compound; symmetry; case; functional; remark; result; expt.
α-FeSO4; Cmcm; spins alternating (110) planes; DFT (PBE); -; cell volume per atom 12.1 Å³ per atom; FeSO4 (Pnma): volume 11.81 Å³/atom (293 K, diffraction)
Au4C2Ge; R3m, #160; pressure: 3 GPa; DFT (r2SCAN); doubtful; N(E_F) 0.446 states/eV per atom; -
B1 scandium(III) nitride; -; +4.5% (001) biaxial strain; SCAN; -; cell volume per atom 12.1 Å³ per atom; unstrained ScN (Fm-3m): volume 10.94 Å³/atom (diffraction)
spinel MnSc2Se4; -; -; DFT (LDA); -; net magnetization 0.71 μB/atom; saturation moment per atom 0.6786 μB (single crystal, in a saturating field, 0.5 K, pulsed-field magnetization to 23 T)
LuScO3; R-3, #148; -; DFT (r2SCAN); -; "volumetric mass density 6.946 g/cm³; average distance from each atom to its closest neighbor 2.109 Å"; -
rhenium ditelluride; Pa-3, #205; -; rVV10; -; E_form 0.31 eV atom⁻¹; -
bcc cobalt metal; -; -; EAM (force field); doubtful: the cell is unstable against strain in DFT; bulk modulus 203 GPa; Co (hcp, P63/mmc): bulk modulus 191.4 GPa
ordered Sn0.6Ge0.2Si0.2; R3m, #160; -3% (0001) biaxial strain; DFT (PBE); -; cell volume per atom 29.2 Å³ per atom; -
Sc3InN4; P-43m; -; PBE0; -; calculated min. direct gap 4.125 eV; -
ordered BaZr0.5Ti0.5O3; P4mm, #99; -; SevenNet-0+D3(BJ) (machine-learned potential); -; E_form -3.29 eV atom⁻¹; -
Zn2AsF; R3m; at 10 GPa; DFT (PBEsol); -; cell volume per atom 14.0 Å³ per atom; -
WMoTe2S2; -; sheet, +4.8% biaxial strain in its plane; optB88-vdW; -; E_vac − E_F 4.90 eV; -